Simulation summary

1. Ga3 In1 S4 (space group P3m1, No. 156): PBE+D3(BJ) lattice constant a 3.667 Å, lattice constant c 15.60 Å, density 4.133 g/cm³, mean distance to the nearest neighbour 2.401 Å, shortest distance from Ga to its first shell of neighbours 2.371 Å, longest distance from Ga to its first shell of neighbours 2.617 Å
2. rutile TiO2 (space group P4_2/mnm, No. 136): r²SCAN lattice constant a 4.597 Å, lattice constant c 2.954 Å, density 4.250 g/cm³, mean distance to the nearest neighbour 1.948 Å, shortest distance from O to its first shell of neighbours 1.948 Å, longest distance from O to its first shell of neighbours 1.980 Å [expt.: a = 4.59 Å (tP6), density 4.26 g/cm³ (rutile, white pigment)]
3. LaYIn2O6 (space group P3m1), at 9 GPa: r²SCAN lattice constant a 3.616 Å, lattice constant c 11.34 Å, density 7.157 g/cm³, mean distance to the nearest neighbour 2.236 Å
4. Se (space group P3_121, No. 152), biaxially strained by +2% in the (0001) plane: PBE+D3(BJ) lattice constant a 4.138 Å, lattice constant c 5.078 Å, density 5.223 g/cm³, mean distance to the nearest neighbour 2.433 Å, shortest distance from Se to its first shell of neighbours 2.433 Å, longest distance from Se to its first shell of neighbours 2.433 Å [expt.: unstrained Se (gray (metallic), hexagonal, P3121): density 4.81 g/cm³ (293 K); unstrained Se (trigonal A8, P3121): a = 4.364, c = 4.959 Å (298 K)]
5. F1 H2 La1 (space group P6/mmm, No. 191): PBEsol lattice constant a 4.138 Å, lattice constant c 4.610 Å, density 3.884 g/cm³, mean distance to the nearest neighbour 2.347 Å, shortest distance from La to its first shell of neighbours 2.305 Å, longest distance from La to its first shell of neighbours 2.389 Å
6. KY2CuS4 (space group Cmcm), +1% biaxial strain in the (001) plane: PBEsol lattice constant a 3.939 Å, lattice constant b 13.46 Å, lattice constant c 13.43 Å, density 3.813 g/cm³, mean distance to the nearest neighbour 2.559 Å, shortest distance from K to its first shell of neighbours 3.089 Å [expt.: KY2CuS4 (Cmcm): a = 3.947, b = 13.345, c = 13.668 Å (diffraction, on the paper's own axes)]
7. Ba1 Sb6 Zr1 (space group C2/m, No. 12), biaxially strained by +1.2% in the (001) plane: PBE lattice constant a 15.46 Å, lattice constant b 4.357 Å, lattice constant c 9.576 Å, density 6.086 g/cm³, mean distance to the nearest neighbour 2.986 Å, shortest distance from Sb to its first shell of neighbours 2.872 Å
8. 10H-SiC (space group P3m1): PBEsol lattice constant a 3.079 Å, lattice constant c 25.18 Å, density 3.221 g/cm³, mean distance to the nearest neighbour 1.885 Å, shortest distance from C to its first shell of neighbours 1.884 Å, longest distance from C to its first shell of neighbours 1.894 Å [expt.: a = 3.08, c = 25.18 Å (10H); SiC (phase not stated): density 3.17 g/cm³ (298 K, synthetic)]
9. Hg2 Sb2 Te5 (space group P-3m1, No. 164), biaxially strained by -1% in the (0001) plane: PBE+D3(BJ) lattice constant a 4.276 Å, lattice constant c 16.71 Å, density 8.049 g/cm³, mean distance to the nearest neighbour 3.015 Å, shortest distance from Hg to its first shell of neighbours 3.005 Å, longest distance from Hg to its first shell of neighbours 3.042 Å
10. Ba2 O6 Sn1 Ti1 (space group Amm2, No. 38): PBEsol lattice constant a 8.060 Å, lattice constant b 5.790 Å, lattice constant c 5.815 Å, density 6.574 g/cm³, mean distance to the nearest neighbour 2.125 Å
11. CaFCl (space group P63/mmc), +1% biaxial strain in the (11-20) plane: PBE lattice constant a 3.946 Å, lattice constant c 8.498 Å, density 2.768 g/cm³, mean distance to the nearest neighbour 2.536 Å, shortest distance from Cl to its first shell of neighbours 3.081 Å, longest distance from Cl to its first shell of neighbours 3.159 Å
12. Al2 Se3 (space group P-3m1, No. 164): PBE+D3(BJ) lattice constant a 3.652 Å, lattice constant c 9.241 Å, density 4.524 g/cm³, mean distance to the nearest neighbour 2.505 Å, shortest distance from Se to its first shell of neighbours 2.445 Å, longest distance from Se to its first shell of neighbours 2.745 Å [expt.: Al2 Se3 (α): density 3.91 g/cm³]